DFT results

crystal	symmetry	case	theory	remark	theoretical band gap [eV]	experimental value
defect chalcopyrite zinc gallium selenide	-	-	r2SCANh	-	2.58	band gap 2.47 eV (powder, 295 K, diffuse reflectance)
B3Al3P2Sb4	P3m1	-	DFT-PBEsol	-	0.00	-
KLaPo2	P63/mmc	-	vdW-DF-C09	-	1.27	-
Ba3Cu2AgO6	C2/m	-	DFT-HSE06	-	0.00	-
10H-zinc sulphide	-	-	DFT (LDA)	-	1.90	ZnS (zincblende, F-43m): band gap 3.68 eV (300 K)
As4Se5	P21/m	at 3 GPa	DFT (LDA)	-	0.26	-
Zr3TaNi2	Fmm2	-	HSEsol	-	0.00	-
Mg2Zn4Se5Te	P3	-	DFT-HSE06	-	2.63	-
ZrPtGe	F-43m	-1.5% biaxial strain in the (001) plane	DD-r2SCANH	-	1.53	-
tin monophosphide	R-3m	-	DFT (LDA)	-	0.00	-
ordered Cd0.5Hg0.5Se	Cm	-	DFT-HSE06	-	0.66	-
CaBiAsO6	P312	+1% biaxial strain in the (11-20) plane	DFT-r2SCAN	-	2.17	-
In4Ga2P3As3	P3m1	at 4 GPa	DFT-HSE06	-	1.02	-
In2AlGaS4	Cm	+0.5% biaxial strain in the (010) plane	DD-r2SCANH	-	1.87	-
ordered In0.8Ga0.2P	R3m	-	DFT-HSE06	-	1.26	In0.8Ga0.2P (alloy, F-43m): band gap 1.54 eV (single crystal, 300 K, direct, absorption)
Rb2VCl3F	Immm	+2.4% uniaxial strain along [001], other dimensions held	r2SCAN+D3(BJ)	not the ground state	1.31	-
Ti4WRu3	P4/mmm	-	DFT-r2SCAN	-	0.00	-
Al3As2Sb	I-4m2	-	mTASK	-	2.31	-
InAlN2	R3m	-	r2SCAN+D3(BJ)+SOC	-	0.94	Al0.5In0.5N (alloy, wurtzite, P63mc): optical gap 2.56 eV (film, sputtered on sapphire, degenerate n-type 10^20-10^21 cm-3, Burstein-Moss shifted)
ordered Si0.5Sn0.5	Pmma	+1.2% biaxial strain in the (001) plane	mBJ	-	0.16	-
In2Ga2NSb3	P3m1	+3.6% shear strain between [11-20] and [0001]	DFT-HSE06	-	0.00	-
CsRbLi2Hg2Se4	Cmm2	on the lattice of CsRbLi2Hg2Te4	DFT-PBEsol	-	1.76	-
C38-type manganese aluminum germanide	-	+2% uniaxial strain along [001]	WC	-	0.00	unstrained MnAlGe (P4/nmm): band gap 0 eV (metallic, no gap)
TiV3	P4/nmm	-	DFT-HSE06	-	0.00	-